Crystal, Symmetry, System, Theory, Mean atomic volume [Å³/atom], lab value
ε-H2Ti, I4/mmm, -, PBEsol, 7, volume = 7.25 Å³/atom (diffraction)
BaH6Hf, R-3m, under an applied pressure of 1.5 GPa, PET-OMAD-S (machine-learned potential), 9, -
Ba3O9Ti2Zr, P-3m1, -, PBEsol, 13, -
GeNi2Si, Pmc2_1, uniaxial [100] strain of +3%, PBEsol, 13, -
Ga4P2AsSb, I-4, +1.6% biaxial strain in the (110) plane, PET-MAD-S 1.6+D3(BJ) (machine-learned potential), 23, -
CaFeO6Si2, C2/c, uniaxial [001] strain of -0.75%, r2SCAN, 11, unstrained CaFeO6Si2 (C2/c): volume = 11.25 Å³/atom (diffraction)
Cd2Se3Zn, P3m1, -, MACE-MPA-0 (machine-learned potential), 28, -
6H-ZnS, P63mc, started as P63mc (form 2), PBEsol, 19, "ZnS (16-layer polytype, P63mc): volume = 19.78 Å³/atom (diffraction)"